## SbGaNP (#6), [001] axis strained by +1.5%, remaining dimensions unchanged
PBE+D3(BJ) results
average DOS within approximately ±0.2 eV of the Fermi level: 0.109 states/eV per atom

## aluminium thiophosphate (#112)
PBE+D3(BJ) results
remark: without LO-TO splitting
highest optical phonon frequency at Γ: 583 cm⁻¹

## ZnSn3O4 (#99)
r²SCAN+rVV10 results
volume per atom: 17.0 Å^3/atom

## Ca2H3PO6 (#189), +1.2% strain applied along the [0001] axis
r2SCAN meta-GGA results
conduction-band effective mass: 0.59 m0

## Sn4ZrGe3 (#156)
AM05 results
remark: doubtful: it includes the strain energy of another functional's geometry
ΔHf: 0.24 eV/atom

## Cu3Au-type AuAg3
r2SCAN meta-GGA results
average DOS within approximately ±0.2 eV of the Fermi level: 0.287 states/eV per atom

## ZrOs (Pm-3m)
MACE-MPA-0 (machine-learned potential) results
vL (polycrystal): 5.326 km s⁻¹
polycrystalline transverse sound velocity: 2.797 km s⁻¹
θD from the mean sound velocity: 356.7 K

## Co4InBi (#187)
r2SCAN meta-GGA results
average DOS within approximately ±0.2 eV of the Fermi level: 1.151 states/eV per atom
near-EF spin polarization: -76.14 %
max. atomic spin moment ms: 1.848 Bohr magnetons

## B-ditantalum pentoxide, [001]–[010] shear strain: +6.75%
HSE06@PBE results
theoretical direct band gap: 5.140 eV
measured: unstrained Ta2O5 (Amm2): band gap = 4.0 eV (powder, diffuse reflectance)

## bcc elemental tantalum, under 5 GPa
r²SCAN+rVV10 results
volume per atom: 17.6 Å^3/atom
measured: Ta (Im-3m) at ambient pressure: volume = 18.06 Å³/atom (diffraction)

## SrMnSn2 (#139)
MACE-MPA-0 (machine-learned potential) results
remark: not the ground state
B0: 34 GPa

## Li2ZrTeO6 (#146), (0001) in-plane biaxial strain of -1.6%
LDA+SOC results
E_strain: 3.925 meV/atom
avg. in-plane stress (+ = tension): -3.894 GPa

## HfCo4Al8 (#139)
DFT (PBE) results
volume per atom: 13.8 Å^3/atom

## La2IrSn4 (#38), (010) in-plane biaxial strain of +1%
DFT (PBEsol) results
a-axis lattice constant: 4.605 Å
unit-cell edge length b: 4.548 Å
c lattice constant: 17.60 Å
ρ_calc: 8.512 g cm⁻³
average distance from each atom to its closest neighbor: 2.865 Å
shortest Sn–neighbor distance in the first coordination shell: 2.567 Å

## InCu7O4 (#10), [001] axis strained by +3%, remaining dimensions unchanged
DFT (PBE) results
uniaxial stress (tension positive): 3.224 GPa

## Pt2Sn3 (#194)
revPBE results
average DOS within approximately ±0.2 eV of the Fermi level: 0.323 states/eV per atom